Computed values

Within DFT-PBE, CuMoTi2 (space group P4/mmm) is found to have a bulk modulus of 143 GPa.

Within DD-r2SCANH with spin-orbit coupling, BaReO3N (space group P41) is found to have a calculated band gap of 5.95 eV.

Mg2CaSb2 (space group P-3m1) was studied in DFT-r2SCAN, where its calculated band gap equals 1.19 eV.

RbCrCl3 (space group Cmcm) was studied in r2SCAN+U+rVV10, where its formation energy equals -1.74 eV/atom.

Within DFT-PBEsol, Hf2BiCsO6 (space group Pmc2_1) (compare: mixture) is found to have a volume in PBEsol of 14.60 Å³ per atom and a formation energy in PBEsol of -2.661 eV per atom.

Sc3NbAs4 (space group P4/mmm) was studied in the learned potential PET-MAD, at its own relaxed structure and not DFT's, where its volume in a learned potential, at its own relaxed structure equals 19.76 Å³ per atom, its formation energy in a learned potential, at its own relaxed structures equals -1.282 eV per atom and its energy above rivals in a learned potential, at its own relaxed structures equals 117 meV per atom.

Fe3InTe3 (space group C2/m) was studied in DFT-r2SCAN, where its density equals 6.69 g/cm³, its energy above competing phases equals 110 meV/atom, its cohesive energy equals 3.43 eV/atom and its states at Fermi level equals 0.28 per eV per atom.

Within DFT-r2SCAN, Ga3CuU2 (space group Pmm2) is found to have a largest atomic moment of 2.42 μB, a magnetisation of 0.61 T, a size of the spin polarisation at Fermi level of 6 % and a lead of parallel spins over the best other order of 9 meV per magnetic atom.

Within DFT-r2SCAN, NiAs-type iron mononitride is found to have a net magnetic moment of 0.00 μB/atom.

Ti2ZrCuS6 (space group R-3) was studied in DFT-r2SCAN, where its volume equals 18.7 Å³/atom.

LiAs2O3Cl (space group Cm) was studied in DFT-HSE06, where its calculated band gap equals 4.90 eV.

Sr2SiSe4 (space group Ama2) was studied in HSEsol, where its formation energy equals -1.57 eV/atom.

TiCrSbO6 (space group P4_2nm) was studied in r2SCAN+U, where its formation energy equals -2.43 eV/atom.

When TaTl3S4 (I-43m) is measured, the volume is 28.20 Å³/atom (diffraction). TaTl3S4 (space group P-43m) was studied in r2SCAN+rVV10, where its volume equals 55.6 Å³/atom.

MnNiO2 (space group R-3m) was studied in r2SCAN+U, where its largest atomic moment equals 4.20 μB, its magnetisation equals 0.00 T and its lead of parallel spins over the best other order equals -93 meV per magnetic atom.

Within DFT-r2SCAN, Ba2InOsO6 (space group Fm-3m) is found to have a density of 8.03 g/cm³ and a cohesive energy of 5.37 eV/atom.